Compound	Symmetry	System	Theory	Volume [Å^3/atom]	experimental value
SbBiSeTe2	#160	-	r2SCAN+D4	32.2	-
Cu3Cl2Br	I4/mmm	-	PET-OMAD-S (machine-learned potential)	16.6	-
KBiS2	Cmmm	P2/m order with 67% unlike pairs	revPBE	27.7	KBiS2 (R-3m): volume = 27.18 Å³/atom (293 K, diffraction)
V2CaO6	#225	-	PBE+U	11.7	-
Nb3Rh	Pm-3n	+0.8% biaxial strain in the (001) plane	PBEsol	16.8	unstrained Nb3Rh (Pm-3n): volume = 16.73 Å³/atom (diffraction)
Sn2CuAu	#164	+0.8% biaxial strain in the (0001) plane	PET-MAD-S 1.6 (machine-learned potential)	20.9	-
AlBNAs	#160	-	CHGNet 0.3.0 (machine-learned potential)	13.1	-
SnCd2GeO6	#146	-	PBE	12.7	-